Simulation summary

InBN2 [P-4m2], +0.5% biaxial strain in the (001) plane by DFT-PBEsol => lattice constant a 2.931 Å, lattice constant c 4.628 Å, density 6.418 g/cm³, mean distance to the nearest neighbour 1.779 Å, shortest distance from B to its first shell of neighbours 1.669 Å, longest distance from B to its first shell of neighbours 1.669 Å
B3 zinc oxide, at 15 GPa by DFT-PBEsol => elastic constant C44 45.06 GPa, Poisson's ratio (Hill average) 0.445 [experimental value: ZnO (P63mc) at ambient pressure: Poisson's ratio = 0.36 (polycrystal, 298 K)]
LiAlSi [F-43m], -2% biaxial strain parallel to (110) by DFT (LDA) => energy relative to the unstrained cell 7.186 meV/atom, mean in-plane stress, positive in tension -3.584 GPa
YScGaN3 [P3m1] by DFT-PBEsol => elastic Debye temperature 544.0 K
YGa2 [P6/mmm] by DFT-PBEsol => density 6.253 g/cm³, mean distance to the nearest neighbour 2.649 Å, lattice constant a 4.163 Å, lattice constant c 4.041 Å, mean distance from the Ga site to its 3 nearest neighbours 2.403 Å [experimental value: a = 4.197, c = 4.094 Å (polycrystal, powder X-ray diffraction)]
GaAlO3 [R3m], -0.5% biaxial strain parallel to (0001) by PBE+D3(BJ) => mean electron mass 0.31 electron masses
Rb2PtC2 [P-3m1], -1.5% biaxial strain parallel to (0001) by PET-OMat-S (machine-learned potential) => mean lattice thermal conductivity at 300 K 6.586 W/(m K), lattice thermal conductivity across the c axis at 300 K 1.484 W/(m K), lattice thermal conductivity along the c axis at 300 K 16.79 W/(m K), mean lattice thermal conductivity at 300 K with a single isotope of each element 6.641 W/(m K)
RuIrAgMo [P3m1] by DFT-PBE => volume 15.4 Å³ per atom